First-principles data

TaPtS₄ (space group P2/m), at 2 GPa by LDA -> theoretical electronic band gap 0.00 eV
Ti3Te4 (space group C2/m), +1% biaxial strain in the (001) plane, other dimensions held by GGA-PBE -> mean nearest-neighbour (NN) spacing 2.769 Å, shortest Ti–X distance (X in the first shell) 2.723 Å, distance from Ti to its farthest first-shell neighbor 3.445 Å
BAlN2 (space group P-4m2), -1.5% biaxial strain in the (001) plane by r²SCAN (remark: doubtful) -> directionally averaged hole effective mass (harmonic mean) 0.714 mₑ
Ga₆AlSb₇ (space group Imm2), +1% biaxial strain in the (001) plane, other dimensions held by GGA-PBEsol -> theoretical electronic band gap 0.00 eV
TiSi2O6 (space group C222), -1.2% biaxial strain in the (100) plane by LDA -> directionally averaged hole effective mass (harmonic mean) 2.012 mₑ, strain-induced change in total energy 2.401 meV per atom, avg. in-plane stress (+ = tension) -1.899 GPa
ordered In₀.₂₅Ga₀.₅Al₀.₂₅Sb (space group R3m) by SevenNet-0 (machine-learned potential) -> V/N 31.7 A^3/atom
ordered Zr₀.₅Ti₀.₅SSe, two-dimensional (2D) nanosheet, +2% uniaxial strain in its plane, at right angles to a shortest lattice vector by GGA-PBEsol -> lateral strain ε_lat (in-plane) -0.377 %
RbSb₂ (space group Fd3̄m) by PET-OMAD-S (machine-learned potential) -> bulk elastic modulus 35 GPa
WMo₂N₃ (space group P6̄m2) by PET-MAD-S 1.6 (machine-learned potential) -> C44 233.3 GPa, Poisson's ratio (Hill) 0.261, vL (polycrystal) 6.819 km s⁻¹, transverse sound velocity vt of the polycrystalline aggregate 3.877 km s⁻¹, Debye temperature (elastic) 595.6 K
α-CsCl (space group Pm3̄m), +1% biaxial strain in the (111) plane by GGA-PBEsol (remark: without LO-TO splitting) -> maximum zone-center phonon frequency (no LO-TO splitting) 97 1/cm [experimental value: CsCl (Pm-3m): highest zone-centre phonon 101 cm⁻¹ (film, far-infrared transmission)]
W₃NbS₇Se (space group P3m1), +2% biaxial strain in the (0001) plane by r2SCAN+D3(BJ) -> strain-induced change in total energy 12.56 meV per atom, avg. in-plane stress (+ = tension) 5.352 GPa
ordered SnS₀.₁₂₅Te₀.₈₇₅ (space group Pmmm), -2% biaxial strain in the (100) plane by GGA-PBEsol -> distance from Sn to its farthest first-shell neighbor 3.218 Å, strain perpendicular to the (100) plane 1.408 %
ScAuP (space group P-62m) by GGA-PBEsol (remark: doubtful) -> mean nearest-neighbour (NN) spacing 2.541 Å
ordered WS₁.₂₅Te₀.₇₅ (space group P3m1), +1% uniaxial strain along [1-100] by PBE+D3(BJ) -> strain-induced change in total energy 0.727 meV per atom, uniaxial normal stress (compression negative) 1.635 GPa
rutile PbO₂, -3% uniaxial strain along [001], other dimensions held by PW91 -> strain-induced change in total energy 10.23 meV per atom, uniaxial normal stress (compression negative) -7.223 GPa
ordered Zr₀.₅Ti₀.₅PBr, two-dimensional (2D) nanosheet by GGA-PBE -> electron work function 5.11 eV